{"formula": "ZrAu₂", "sg": "I4/mmm", "xc": "rev-vdW-DF2", "cell parameter a [Å]": 3.571, "lattice parameter c [Å]": 8.799, "expt.": "a = 3.53 Å (MoSi2 type)"}
{"formula": "Li₂ZnSnSe₄", "sg": "Pc", "xc": "r²SCAN", "cell parameter a [Å]": 6.737, "lattice parameter b [Å]": 7.069, "lattice parameter c [Å]": 10.737, "lattice angle β [degrees]": 128.81, "expt.": "a = 6.685, b = 7.03 Å (single crystal, 296 K, single-crystal X-ray diffraction, on the paper's own axes)"}
{"formula": "rhombohedral cesium germanium bromide", "sg": "R3m", "xc": "vdW-DF3-opt2", "cell parameter a [Å]": 7.806, "lattice parameter c [Å]": 9.738, "expt.": "a = 7.905, c = 9.976 Å (powder X-ray diffraction)"}
{"formula": "full-Heusler Co₂FeGe", "xc": "PBE", "cell parameter a [Å]": 5.742, "expt.": "a = 5.743 Å (powder X-ray diffraction)"}
{"formula": "CaMg2Bi2", "sg": "P-3m1", "xc": "r²SCAN", "cell parameter a [Å]": 4.746, "lattice parameter c [Å]": 7.694, "expt.": "a = 4.73, c = 7.68 Å (Al2CaSi2 type, X-ray diffraction)"}
{"formula": "zircon-type scandium phosphate", "sg": "I4₁/amd", "xc": "r²SCANh", "cell parameter a [Å]": 6.576, "lattice parameter c [Å]": 5.781, "expt.": "a = 6.573, c = 5.792 Å (powder X-ray diffraction)"}
{"formula": "lanthanum rhodate", "sg": "Pnma", "xc": "r²SCAN+D4", "cell parameter a [Å]": 5.731, "lattice parameter b [Å]": 7.885, "lattice parameter c [Å]": 5.504, "expt.": "a = 3.94 Å (perovskite, only a listed, on the paper's own axes)"}
{"formula": "Mn5Si3-type Zr5Si3", "sg": "P63/mcm", "xc": "optB86b-vdW", "cell parameter a [Å]": 7.974, "lattice parameter c [Å]": 5.544, "expt.": "a = 7.89, c = 5.55 Å"}
{"formula": "indium phosphide", "xc": "HSE06", "cell parameter a [Å]": 5.903, "expt.": "a = 5.869 Å (cubic)"}
{"formula": "LaAu", "sg": "Pnma", "xc": "rVV10", "cell parameter a [Å]": 7.646, "lattice parameter b [Å]": 4.952, "lattice parameter c [Å]": 6.028, "expt.": "a = 7.605 Å (single crystal, 295 K, single-crystal X-ray diffraction, on the paper's own axes)"}
{"formula": "pyrite-type silicon diarsenide", "sg": "Pa3̄", "xc": "PBE+D3", "cell parameter a [Å]": 6.012, "expt.": "a = 6.023 Å (diffraction)"}
{"formula": "dolomite CaMg(CO3)2", "sg": "R-3", "xc": "HSE06+D3", "cell parameter a [Å]": 4.785, "lattice parameter c [Å]": 15.855, "expt.": "a = 4.803, c = 15.984 Å (dolomite)"}
{"formula": "half-Heusler LuPtBi", "sg": "F4̄3m", "xc": "PBE", "cell parameter a [Å]": 6.680, "expt.": "a = 6.578 Å (single crystal, X-ray diffraction)"}
{"formula": "praseodymium calcium oxyborate", "sg": "Cm", "xc": "r²SCANh", "cell parameter a [Å]": 8.127, "lattice parameter b [Å]": 15.980, "lattice parameter c [Å]": 3.613, "lattice angle β [degrees]": 101.44, "expt.": "a = 8.135, b = 16.067, c = 3.602 Å (295 K, powder XRD, on the paper's own axes)"}
{"formula": "Heusler LiPd₂Ge", "xc": "vdW-DF-cx", "cell parameter a [Å]": 6.006, "expt.": "a = 6.008 Å (Heusler L21, 300 K, powder XRD)"}
{"formula": "nickel orthotellurate", "sg": "R3", "xc": "BLYP", "cell parameter a [Å]": 5.210, "lattice parameter c [Å]": 14.149, "expt.": "a = 5.103, c = 13.755 Å (diffraction)"}
{"formula": "Fe2Ge3", "sg": "P-4c2", "xc": "revTPSS", "cell parameter a [Å]": 5.466, "lattice parameter c [Å]": 8.834, "expt.": "a = 5.585, c = 8.94 Å"}
{"formula": "YNiSb", "sg": "F4̄3m", "xc": "LDA", "cell parameter a [Å]": 6.211, "expt.": "a = 6.312 Å (diffraction)"}
{"formula": "TiNiSb", "sg": "F-43m", "xc": "r²SCAN", "cell parameter a [Å]": 5.920, "expt.": "a = 5.878 Å (diffraction)"}
{"formula": "Pd2ZrIn", "sg": "Fm-3m", "xc": "r²SCAN", "cell parameter a [Å]": 6.581, "expt.": "a = 6.553 Å (polycrystal, powder X-ray diffraction)"}
{"formula": "Th3P4-type La₃S₄", "xc": "BEEF-vdW", "cell parameter a [Å]": 8.799, "expt.": "a = 8.73 Å"}
{"formula": "vacancy-ordered double perovskite cesium tellurium bromide", "xc": "HSE06+D3", "cell parameter a [Å]": 10.792, "expt.": "a = 10.916 Å (single crystal, 293 K, single-crystal X-ray diffraction)"}
{"formula": "LuNiSi₃", "sg": "Cmmm", "xc": "r²SCAN+rVV10", "cell parameter a [Å]": 3.869, "lattice parameter b [Å]": 20.718, "lattice parameter c [Å]": 3.870}
{"formula": "lanthanum zirconate", "sg": "Fd3̄m", "xc": "HSE06+D3", "cell parameter a [Å]": 10.701, "expt.": "a = 10.786 Å (pyrochlore, single crystal, X-ray diffraction)"}
{"formula": "bismuth oxyiodate", "sg": "Pca2₁", "xc": "PBE", "cell parameter a [Å]": 5.726, "lattice parameter b [Å]": 11.286, "lattice parameter c [Å]": 5.802, "expt.": "a = 5.658, b = 11.039, c = 5.748 Å (296 K, diffraction, on the paper's own axes)"}
{"formula": "full-Heusler Co₂MnGe", "xc": "r²SCAN+rVV10", "cell parameter a [Å]": 5.668, "expt.": "a = 5.743 Å (L2_1 Heusler, bulk)"}
{"formula": "ZrTe₃O₈", "sg": "Ia3̄", "xc": "PBE0", "cell parameter a [Å]": 11.457, "expt.": "a = 11.308 Å (293 K, diffraction)"}
{"formula": "Sr2CaWO6", "sg": "P21/c", "xc": "LAK", "cell parameter a [Å]": 5.798, "lattice parameter b [Å]": 5.914, "lattice parameter c [Å]": 10.082, "lattice angle β [degrees]": 125.20, "expt.": "a = 5.77, b = 5.854 Å (powder X-ray diffraction, on the paper's own axes)"}
{"formula": "AlBr3", "sg": "P21/c", "xc": "rVV10", "cell parameter a [Å]": 7.490, "lattice parameter b [Å]": 6.865, "lattice parameter c [Å]": 10.037, "lattice angle β [degrees]": 96.65}
{"formula": "cubic double perovskite Ba₂YbTaO₆", "xc": "revPBE+D3", "cell parameter a [Å]": 8.426, "expt.": "a = 8.39 Å (diffraction)"}
{"formula": "monoclinic CuF2", "sg": "P21/c", "xc": "r²SCAN", "cell parameter a [Å]": 3.331, "lattice parameter b [Å]": 4.528, "lattice parameter c [Å]": 5.303, "lattice angle β [degrees]": 120.58, "expt.": "a = 3.294, b = 4.568, c = 5.358 Å (4.2 K, neutron powder diffraction, on the paper's own axes)"}
{"formula": "rock-salt rubidium chloride", "sg": "Fm3̄m", "xc": "RPBE", "cell parameter a [Å]": 6.915, "expt.": "a = 6.58 Å"}